DFT results

KPt$_2$ (Fd$\bar{3}$m)
functional: Meep, on r2SCAN
WGP ER (λ = 365 nm): 17.4 dB
TM transmittance of the wire-grid polarizer at 365 nm: 62 %

CsLaTe$_2$ (R$\bar{3}$m)
functional: HSE06
calculated bandgap energy: 2.21 eV

ZrPd2 (Immm)
functional: r2SCAN+rVV10, for the best-conducting or the mean polarisation
remark: above a zero of ε1 at 1.71 eV that is too damped to count
first plasmon energy E$_p$ (best-conducting or mean polarisation): 10.85 eV

Bi$_2$W$_3$O$_{12}$ (P2$_1$/c), gap: HSE06, wavelength: 589, thickness: 500
functional: r2SCAN with independent particles and HSE06's gap, where absorption reaches 1 per μm
remark: by direct transitions alone, 0.06 eV above the indirect gap
photon energy at which the absorption coefficient reaches 1 μm⁻¹: 4.51 eV

BaAu$_2$Cd$_3$ (C2/m), (51$\bar{2}$) surface
functional: r2SCAN
work function: 3.52 eV

AuGeTe (Pca2$_1$)
functional: r2SCAN, intrinsic part, bands filled at 300 K
σ$_{SH}$ (r2SCAN): 32 ħ/e S/cm
SHC for spin along the spin-current direction (r2SCAN): 63 ħ/e S/cm

Ba$_2$TiOF$_6$ (C2/m)
functional: r2SCAN+U+rVV10
enthalpy of formation: -3.94 eV/atom

Th3In2C (P4132), (221) surface
functional: r2SCAN
surface energy σ: 1.05 J/m^2

SrB$_2$S$_4$ (P2$_1$/c)
functional: r2SCAN
rigidity modulus: 28 GPa
Young's modulus of elasticity: 71 GPa

Mg2CdO3 (P-3m1)
functional: HSE06
enthalpy of formation: -2.16 eV/atom

MgAl$_2$GeN$_4$ (Pmn2$_1$), temperature: 300
functional: HSE06
κ$_L$ along c at 300 K (HSE06, phonon BTE): 90.26 W/(m K)

Zn$_2$Sn$_2$Sb$_3$As (C2)
functional: r2SCAN+rVV10
enthalpy of formation: -0.11 eV/atom

KYTe$_2$ (R$\bar{3}$m)
functional: r2SCAN+rVV10
calculated bandgap energy: 1.60 eV

eta-Mn$_3$N$_2$ (I4/mmm), (114) surface
functional: r2SCAN
surface energy σ: 1.66 J/m^2

olivine-type LiNiPO$_4$
functional: r2SCAN+U
site magnetic moment (max.): 1.73 Bohr magnetons
saturation magnetization: 0.00 T
lowest energy among non-FM spin configurations, referenced to FM: -8 meV per magnetic atom
measured: ordered moment 2.2 μB (olivine, for Ni)

Cu$_3$TaTe$_2$S$_2$ (Cmm2)
functional: r2SCAN
mean atomic volume: 23.5 A^3/atom